HfZr2TiN4 (Pmm2), +1% biaxial strain in the (001) plane by SCAN → near-Fermi-level density of states (DOS, window half-width ≈ 0.2 eV) 0.290 states/eV per atom
InGaN2 (No. 156), shear strain of +3.6% between the [0001] and [1-100] directions by GW (G0W0 from PBE) → theoretical Eg^dir 0.932 eV; vs experimental value: In0.5Ga0.5N (alloy, wurtzite, P63mc): band gap 1.75 eV (film, 295 K, optical absorption)
Cd3SSeTe (Imm2) by PET-OMAD-S (machine-learned potential) → Hill-averaged shear modulus GH 14.87 GPa, modulus of elasticity (Hill average) 40.55 GPa, Hill-averaged Poisson ratio 0.363, speed of sound (longitudinal, polycrystalline) 3.542 km/s, S-wave velocity of the polycrystalline material 1.640 km/s, Debye characteristic temperature from elastic data 179.4 K
Sr3Tc2O8 (No. 166), at the lattice parameters of Sr3Mn2O8 by LAK → near-Fermi-level density of states (DOS, window half-width ≈ 0.4 eV) 0.730 states/eV per atom
RhPb (No. 194) by PET-OMat-S (machine-learned potential) → formation energy -0.05 eV atom⁻¹; vs experimental value: RhPb (P6/mmm): formation enthalpy -33 kJ/mol (high-temperature direct synthesis calorimetry)
MgPb3O4 (No. 107), (001)-plane biaxial strain: +2.25% by HSEsol → theoretical band-gap energy 2.94 eV
Y2PCl3 (No. 123), uniaxial strain ∥ [110]: +2% by DFT-PBEsol → mean ε_trans -0.446 %
ZrNbSiGe (No. 25) by PET-OMat-S (machine-learned potential) → volume per atom 17.7 Å^3/atom
Ag2VF5 (No. 15) by PBE+U → volume per atom 15.0 Å^3/atom
gamma-zirconium monohydride (No. 131), at 12 GPa by PET-OMat-S (machine-learned potential) → volume per atom 12.0 Å^3/atom; vs experimental value: ZrH (P42/mmc) at ambient pressure: volume 13.01 Å³/atom (diffraction)
Na4CuVO5 (Cmcm) by PBE+U → formation energy -1.87 eV atom⁻¹
molybdenum diselenide, nanosheet, uniaxial strain of +2.4% in the sheet plane, transverse to the shortest primitive vector, no Poisson relaxation by DFT (LDA) → EA 3.95 eV
Ag2ClI (R-3m) by MACE-MPA-0 (machine-learned potential) → volume per atom 25.6 Å^3/atom
MgBi2TiO6 (No. 148), (0001)-plane biaxial strain: +3% by DFT-PBEsol → lattice strain perpendicular to the (0001) planes -1.265 %
face-centered cubic tantalum by EAM (force field) (remark: doubtful: the cell is unstable against strain in DFT) → C11 71.28 GPa, C12 148.3 GPa, C44 69.46 GPa
zinc-blende gallium arsenide by HSEsol → theoretical band-gap energy 1.32 eV; vs experimental value: band gap 1.35 eV (ZnS type, 298 K)
GaAlN2 (No. 123), (001)-plane biaxial strain: -0.8% by DFT-PBEsol → static dielectric constant 30.0
Li2Bi (Fd-3m) by TPSS → near-Fermi-level density of states (DOS, window half-width ≈ 0.2 eV) 0.520 states/eV per atom
In3AlP4 (R3m), -1% biaxial strain in the (0001) plane by DFT-PBEsol (remark: without LO-TO splitting) → highest phonon wavenumber at q = 0 (without LO–TO splitting) 432 cm^-1
CaCu5-type SrPt5 by DFT-PBEsol → volume per atom 18.3 Å^3/atom; vs experimental value: volume 18.35 Å³/atom (diffraction)
Pb4SnSe4Te (No. 160) by DFT (LDA) → volume per atom 28.7 Å^3/atom
ZrMnNi2 (No. 6), at the lattice parameters of ZrTiNi2 by DFT-PBEsol → near-Fermi-level density of states (DOS, window half-width ≈ 0.2 eV) 0.808 states/eV per atom, mean Fermi velocity ⟨vF⟩ 2.513 10⁵ m/s, electron spin polarization in an energy window around EF -12.32 %, maximum local spin moment 3.479 Bohr magnetons
MgZnO2 (R-3m), -1% uniaxial strain along [0001] by DFT-PBEsol → minimum optical phonon frequency ω_min at the Γ point (imaginary modes negative) 110.6 cm^-1, average high-frequency dielectric constant 4.097, static refractive index n(0) averaged over directions 2.024
GeSi7C8 (No. 156) by DFT-PBE → volume per atom 10.7 Å^3/atom